| Crystal | Space group | System | Theory | Result | measured |
|---|---|---|---|---|---|
| MgRuGe | Pnma | - | a learned potential, on a structure that the potential relaxed and DFT didn't | volume of the MLFF-optimized structure without DFT optimization 16.17 Å3/atom; MLFF formation energy E_form of the MLFF-optimised structure without DFT re-optimisation -0.305 eV per atom; MLIP energy above competing phases (MLIP-relaxed structure, no DFT relaxation) 41 meV atom⁻¹ | - |
| AuCu2RbTe2 | C2/m, No. 12 | - | r2SCAN+rVV10 | magnetic moment 0.0 Bohr magnetons per atom | - |
| scheelite-type ZrSiO4 | - | - | PBE0 | volume per atom 10 Å3/atom | volume 9.81 Å³/atom (diffraction) |
| MgLi8Ge | R-3m, No. 166 | non-spin-polarized | DFT (PBE) | ΔH_f -0.2 eV per atom | - |
| Mo2Nb2SrBa3O12 | I-42d, No. 122 | - | DFT (r2SCAN) | volume per atom 14 Å3/atom | - |
| MgNb2H6 | R-3m | - | DFT (r2SCAN) | ΔH_f -0.3 eV per atom | - |
| Li3NbO4 | Cmcm | - | DFT (r2SCAN) | shear modulus 21.5 GPa; Young's modulus 58 GPa | - |
| Ba2SbH | R-3m, No. 166 | - | DFT (PBE) | density 4.69 g/cm³; cohesive energy per atom 2.90 eV per atom | - |